DFT results

Q: What does DFT (LDA) give for In2Al4Se3S3 [Cm] (remark: doubtful: it includes the strain energy of another functional's geometry)?
A: The formation energy referenced to the C2/m phases of InAl₂S₃ and InAl₂Se₃ is -4.983 meV per atom.

Task: estimate the DFT-HSE06 result for stannite Cu₂HgS₄Sn.
Answer: calculated lowest direct band-gap energy E_dir 0.809 eV
Experimentally, it has a band gap of 0.9 eV (powder, diffuse reflectance).

Task: estimate the DFT-r2SCAN result for K2TlAsCl6 [R3].
Answer: directional harmonic mean hole mass ⟨1/mh*⟩⁻¹ 0.370 m_e

Task: estimate the SevenNet-l3i5 (machine-learned potential) result for CdMg₄O₆Zn [#6].
Answer: atomic volume 16 Å^3/atom

Q: What does MS0 give for MgHfIrGa [F-43m]?
A: The formation energy from the elements is -0.6 eV atom⁻¹.

Task: estimate the DFT (LDA) result for AlGa₅InSb₇ [#160].
Answer: formation energy from the elements -0.1 eV atom⁻¹

Q: What does r2SCAN-L give for Mo4Si2CN [P-3m1]?
A: The atomic volume is 13 Å^3/atom.

Q: What does DFT-PBEsol give for InOSr₃ [#221] (-2% biaxial strain in the (001) plane)?
A: The wavenumber of the lowest-lying optical phonon at the Brillouin zone centre (negative if imaginary) is 81.88 cm-1.